HfZr4C4As (I4/mmm); DFT (r2SCAN); volume: 14.5 Å³ per atom
Ta5WRu4 (P4/mmm); hybrid DFT (HSE06); volume: 15.8 Å³ per atom
C7H9N (Fdd2), external pressure of 1 GPa; vdW-DF3-opt2; volume: 8.2 Å³ per atom [experimental value: C7H9N (Fdd2) at ambient pressure: volume = 9.48 Å³/atom (120 K, diffraction)]
PdAuSb2 (P-3m1), at 1 GPa; mBEEF; volume: 21.3 Å³ per atom
HfSi4C4Sn (Cm), -3% biaxial strain in the (001) plane; PET-MAD-S 1.6 (machine-learned potential); volume: 13.1 Å³ per atom
Si2C3 (Imm2); rev-vdW-DF2; volume: 10.4 Å³ per atom
Y2Ni4AlGe3 (P-4m2), +3% [100] uniaxial strain; DFT (PBEsol); volume: 15.7 Å³ per atom
B2Al5P7 (R3m), external pressure of 4 GPa; DFT (r2SCAN); volume: 17.4 Å³ per atom
ordered Cs0.5Rb0.5O (C2221), C2 ordering, 75% unlike pairs; SevenNet-l3i5 (machine-learned potential); volume: 24.9 Å³ per atom
Sm2FeGe4 (Amm2); hybrid DFT (HSE06); volume: 21.1 Å³ per atom
GeClI (Pnma); rev-vdW-DF2; volume: 30.0 Å³ per atom
Ir3CuZn4 (Pmmm); DFT (PBEsol) (remark: doubtful: it relaxed to a cell whose proportions differ from the given one's by over 8%); volume: 13.1 Å³ per atom
SiTe2 (P63/mmc); BEEF-vdW; volume: 27.3 Å³ per atom
Pb4SSe2Te (Cmme); DFT (PBEsol); volume: 28.9 Å³ per atom
SnO2 (P6222); rev-vdW-DF2; volume: 23.0 Å³ per atom [experimental value: SnO2 (P42/mnm): volume = 11.91 Å³/atom (diffraction)]
VHf2TaSi4 (Pmmm), external pressure of 6 GPa; PET-MAD-S 1.6 (machine-learned potential); volume: 15.2 Å³ per atom
MgVO3 (Cmcm), (100) biaxial strain, ε = +1.6%; hybrid DFT (HSE06); volume: 14.2 Å³ per atom [experimental value: unstrained MgVO3 (Cmmm): volume = 13.88 Å³/atom (diffraction)]
In6AlP5Sb2 (R3m); PET-OMAD-S (machine-learned potential); volume: 27.0 Å³ per atom
NbMoN2 (R-3m), external pressure of 9 GPa; DFT (PBEsol); volume: 9.9 Å³ per atom
Cd3Be2Te5 (Imm2); DFT (r2SCAN); volume: 29.7 Å³ per atom
Ba2MnZnO2SeS (P3m1), antiferromagnetic order between adjacent (0001) planes; DFT (PBEsol); volume: 21.9 Å³ per atom
Ag2ZnSnSTe3 (Cm), (001) biaxial strain, ε = -1%; DFT (r2SCAN); volume: 29.3 Å³ per atom
Au3Ag2Zn (Cmmm), -0.5% uniaxial strain along [100]; DFT (PBEsol); volume: 16.3 Å³ per atom
C6H4ClNO2 (P1), external pressure of 2 GPa; r2SCAN+D3(BJ); volume: 9.8 Å³ per atom [experimental value: C6H4ClNO2 (P1) at ambient pressure: volume = 11.08 Å³/atom (90 K, diffraction)]